* potassium hexafluoroprotactinate(V) in Fm-3m, window: 120 400: PBEsol frequency of the most intense Raman mode in the 120–400 cm⁻¹ range 179 cm⁻¹, Raman scattering efficiency of the strongest peak in the 120–400 cm⁻¹ range 30.1 10⁻⁹ per cm and steradian, total Raman scattering efficiency in the 120–400 cm⁻¹ range (excluding LO modes) 30.1 10⁻⁹ per cm and steradian, integrated intensity of the strongest Raman peak between 120 and 400 cm⁻¹ relative to the whole spectrum 39 %, highest Γ-point phonon frequency without LO–TO splitting 603 cm⁻¹
* BaCuS3Y in Cmcm: r²SCAN ΔEf -1.99 eV atom⁻¹
* LiSbO2 in C2/c: r²SCAN+rVV10 min. optical phonon freq. (Γ point) 116 cm⁻¹, max. Gamma-point phonon frequency (incl. LO/TO splitting) 673 cm⁻¹
* Ag3BaSb2 in C2/m: r²SCAN magnetic moment per atom 0.00 μB/atom
* lanthanum(III) tungstate in Pbcn: r²SCAN D_calc 4.15 g/cm^3, energy relative to the most stable decomposition products 49 meV/atom, atomization energy per atom 6.69 eV atom⁻¹ [measured: La2W3O12 (C2/c): density 6570 kg/m³]
* Ni2Si2Th in I4/mmm: r²SCAN r2SCAN resistivity of a square wire of width 8 nm at 300 K 21.1 μΩ-cm
* CASN in Cc: HSE06 calculated Eg 4.73 eV [measured: CaAlSiN3 (Cmc21): optical gap 5.3 eV (powder, absorption edge, approximate, diffuse reflection)]
* Cs4F3SbSn in P3m1: HSE06 with spin-orbit coupling proportion of conduction band edge spin polarization along one axis, HSE06 hybrid functional 50 %, conduction-band-edge spin splitting calculated with HSE06 2 meV, HSE06+SOC band gap 1.41 eV, HSE06 spin-splitting energy ΔE at the VBM 0.000 meV, spin-orbit split-off energy ΔSO (HSE06) 0.660 eV, CBM Rashba splitting coefficient calculated with HSE06 0.25 eV Å
* Tl2I3Br in P4/mmm: r²SCAN+rVV10 D_calc 6.01 g/cm^3, energy relative to the most stable decomposition products 31 meV/atom, atomization energy per atom 2.30 eV atom⁻¹
* Sr2(O2)F2 in C2/m: r²SCAN calculated EP at the smallest direct gap 0.14 eV
* CN in Pnnm: r²SCAN (remark: without LO-TO splitting) highest optical phonon frequency at Γ 1351 cm⁻¹ [measured: CN (Pbca): highest zone-centre phonon 2340 cm⁻¹ (20 K, Raman spectroscopy)]
* CaNaSb in F-43m, temperature: 300: r²SCAN largest principal value of the r2SCAN BTE lattice thermal conductivity tensor at 300 K 5.39 W/(m K), direction-averaged phonon thermal conductivity of the isotopically pure crystal at 300 K from the Boltzmann transport equation with r2SCAN 5.43 W/(m K), r2SCAN BTE 4ph share of heat-carrying phonon scattering at T = 300 K 8 %, Λ50 at 300 K (phonon BTE, r2SCAN) 29.4 nm
* Ac3Cu3Sb4 in I-43d: r²SCAN D_calc 8.62 g/cm^3, energy relative to the most stable decomposition products 23 meV/atom, atomization energy per atom 4.15 eV atom⁻¹
* zinc phosphorus trisulfide in C2/m: r²SCAN+rVV10 electron Fröhlich coupling constant α 1.14, large-polaron binding energy Ep (electrons) 30.9 meV, dimensionless Fröhlich parameter α (holes) 1.70, large-polaron binding energy Ep (holes) 46.3 meV, static dielectric constant ε0 in the Fröhlich polaron model 13.4, mean longitudinal optical phonon energy ħω_LO 27 meV
* AgAu2BiMg4 in P4/mmm: r²SCAN electrical resistivity at 300 K 12.8 μΩ-cm
* Ir2LiO6 in R3: r²SCAN D_calc 8.79 g/cm^3, atomization energy per atom 4.62 eV atom⁻¹, density of states at the Fermi level 0.501 per eV per atom